DFT results

According to DFT (r2SCAN), strontium platinum zinc silicide (Sr$_{2}$Pt$_{4}$Zn$_{3}$Si) (P$\bar{4}$m2) has a shear modulus of 25.8 GPa, an elastic modulus of 71.6 GPa, a Poisson's ratio of 0.39, a ρ of 10.2 g/cc, a bulk modulus of elasticity of 104 GPa and a universal anisotropy of 0.82.
At the DFT (r2SCAN) level, intermetallic BaPtCd$_{2}$ (Cmcm) shows a principal component of the electric field gradient at the barium site of 7.91 ×10²¹ V/m², a (V$_{xx}$ − V$_{yy}$)/V$_{zz}$ at the Ba site of 0.70, an absolute value of eQV_zz/h at the barium nucleus of 45.1 MHz, a highest NQR transition frequency for Ba of 24.4 MHz, a principal component of the electric field gradient at the cadmium site of 6.01 ×10²¹ V/m² and a (V$_{xx}$ − V$_{yy}$)/V$_{zz}$ at the Cd site of 0.51.
At the DFT (r2SCAN) level, Ba2ScZrO6 (Fm-3m) shows a C$_{11}$ of 270 GPa, a C$_{12}$ of 78.1 GPa and a C$_{44}$ of 69.2 GPa.
According to r2SCAN+rVV10, cesium rubidium beryllium arsenide (Cs$_{2}$Rb$_{2}$BeAs$_{2}$) (R$\bar{3}$m) has an absolute value of eQV_zz/h at the rubidium nucleus of 18.5 MHz, a highest NQR transition frequency for Rb of 9.23 MHz, a principal component of the electric field gradient at the beryllium site of -1.14 ×10²¹ V/m², a (V$_{xx}$ − V$_{yy}$)/V$_{zz}$ at the Be site of 0.00, an absolute value of eQV_zz/h at the beryllium nucleus of 1.46 MHz and a highest NQR transition frequency for Be of 0.730 MHz.
According to DFT (r2SCAN), intermetallic La$_{3}$Zn$_{2}$In$_{3}$ (Cmcm) has a hyperbolic bandwidth of 0.00 eV and an average interband contribution to Im(ε) in the 800–2500 nm range of 36.
At the DFT (r2SCAN) level, magnesium scandium protactinium nitride (Mg$_{2}$ScPaN$_{4}$) (P2/m) shows a convex hull distance ΔE$_{hull}$ of 56 meV atom⁻¹, a cohesive energy per atom of 5.68 eV atom⁻¹, a ρ of 6.41 g/cc and a spin-orbit-corrected formation energy per atom of -1.571 eV atom⁻¹.
According to hybrid DFT (HSE06), rubidium tin bromide (RbSn$_{2}$Br$_{5}$) (I4/mcm) has a computed min. direct gap of 3.25 eV, a computed band gap with SOC of 2.95 eV and a computed SOC-corrected minimum direct gap of 3.15 eV. In experiments on it, the band gap is 3.08 eV (powder, diffuse reflectance) and the optical gap is 3.2 eV (powder, optical spectroscopy).
According to DFT (r2SCAN), U4PdGa12 (Im-3m) has a formation enthalpy of -0.48 eV atom⁻¹.
According to DFT (r2SCAN), Eu$_{3}$Y(PO$_{4}$)$_{4}$ (Cm) has a P–O nearest-neighbor distance of 1.54 Å, an Y–O nearest-neighbor distance of 2.33 Å and a Eu–O nearest-neighbor distance of 2.35 Å.
At the DFT (r2SCAN) level, Nb3Ni (Cmmm) shows a C$_{44}$ of 63.1 GPa, a C$_{55}$ of 72.7 GPa and a C$_{66}$ of 54.3 GPa.
At the DFT (r2SCAN) level, intermetallic Pt$_{4}$Zn$_{3}$Al (I4/mmm) shows a C$_{11}$ of 292 GPa, a C$_{12}$ of 164 GPa, a C$_{13}$ of 157 GPa, a C$_{33}$ of 264 GPa, a C$_{44}$ of 84.4 GPa and a C$_{66}$ of 126 GPa.
According to DFT (r2SCAN), lanthanum ruthenium germanide (La$_{4}$RuGe$_{3}$) (Pmm2) has a max. atomic-sphere spin moment m$_{s}$ of 0.16 Bohr magnetons.